DFT results

HSE06@PBE run on sodium thioarsenate (Na3AsS4) (No. 114), (001) facet, film 18.0 angstroms in thickness finished: IP = 6.64 eV
GGA-PBEsol run on (110)-oriented HfZrNbN3 surface (No. 107), film 4.5 angstroms in thickness finished: average nearest-neighbor distance = 2.179 Å, z_max − z_min of the slab's atomic positions = 2.482 Å, minimum nearest-neighbour distance = 2.123 Å
PBE+D3(BJ) run on PbSnO2 (No. 129), nanosheet, 2-layer slab finished: IP = 5.26 eV
LAK run on germania (GeO2), (101) slab, t ≈ 7 Å, outermost O atoms replaced with S finished: IP = 6.59 eV
GGA-PBEsol run on CaLaIn2 (I4/mmm) finished: density of states N(E) averaged over approximately E_F ± 0.4 eV = 0.662 states/eV per atom, CaIn–LaIn mixing energy (I4/mmm endmembers as reference) = -7.810 meV per atom
DFT-LDA run on 3C-SiC (F-43m) finished: calculated widest DOS gap near the Fermi level E_F = 1.380 eV, calculated gap between the highest occupied and lowest unoccupied levels = 1.380 eV; vs experiment: band gap = 2.2 eV (3C, bulk)
PET-OMAD-S (machine-learned potential) run on TaNb3N4 (Pmm2) finished: bulk elastic modulus = 300 GPa
GGA-PBE run on InGaSb2 (Pmn21), (100) surface, 6.7 Å film finished: calculated energy band gap = 0.33 eV; vs experiment: bulk Ga0.5In0.5Sb (alloy, F-43m): band gap = 0.34 eV
MACE-MPA-0 (machine-learned potential) run on BaZrAl4Si2Ge2 (No. 10) finished: formation energy from the elements = -0.21 eV/atom
SevenNet-l3i5+D3(BJ) (machine-learned potential) run on selenium (Se) (No. 152), O_i^0 defect, 27-atom supercell at -0.8% equibiaxial strain parallel to (0001), pure elements as reservoirs finished: E_f = -0.12 eV
optB88-vdW run on zinc-blende indium arsenide, As_i^0 defect, arsenic-rich, 32 atoms/cell (remark: doubtful: it includes the strain energy of another functional's geometry) finished: E_f = 3.27 eV
r2SCAN+rVV10 run on Ni4TiSiO8 (No. 216) finished: max. atomic spin moment m_s = 1.631 Bohr magnetons
GGA-PBE run on (100)-oriented D022 TaPd3 surface, film 3.9 angstroms in thickness finished: work function = 4.88 eV
PBE+D3(BJ) run on tetragonal tin monoxide, nanosheet, 2-layer slab finished: average nearest-neighbor distance = 2.246 Å, thickness excluding van der Waals radii = 7.176 Å, average interlayer spacing = 4.823 Å
MACE-MPA-0 (machine-learned potential) run on Fe2Co6PdPtNi6 (No. 107) finished: average volume per atom = 11.8 A^3/atom
GGA-PBE run on TaPt3S8, sheet finished: frequency of the highest optical mode at Γ in the computed cell = 340.3 1/cm
PET-OMat-S (machine-learned potential) run on defect chalcopyrite zinc indium selenide, Cd_In defect (site 1 of 2), substituted fraction x = 1/10 finished: substitution energy E_sub = 0.71 eV
r²SCAN run on (111)-oriented diamond cubic silicon surface (No. 227), 12.6 Å film with H-terminated surfaces finished: surface energy referenced to the bulk and molecular H2 = 0.123 J/m2
r2SCAN+rVV10 run on MgZnCl4 (C2/m), In substituting for Mg, under +1.6% of biaxial strain in the (100) plane ({0001} on the underlying hexagonal axes), 1 in 6 (remark: doubtful: it includes the strain energy of another functional's geometry) finished: substitution energy E_sub = 3.76 eV
GGA-PBEsol run on (110)-oriented diamond-cubic germanium surface, 8.0 Å film with H-terminated surfaces finished: surface energy referenced to the bulk and molecular H2 = 0.372 J/m2
PW91 run on (100)-oriented BiTaTe4 surface (No. 31), film 5.8 angstroms in thickness finished: IP = 4.66 eV
DFT-LDA run on GeSb2Se2Te2 (No. 166) (remark: without LO-TO splitting) finished: top zone-centre optical mode = 178 1/cm
PBEsol+SOC run on Zr2Si (I4/mcm) finished: density of states N(E) averaged over approximately E_F ± 0.4 eV = 0.568 states/eV per atom
MACE-MPA-0 (machine-learned potential) run on MnP-type palladium monosilicide finished: average volume per atom = 14.7 A^3/atom; vs experiment: volume = 14.65 Å³/atom (diffraction)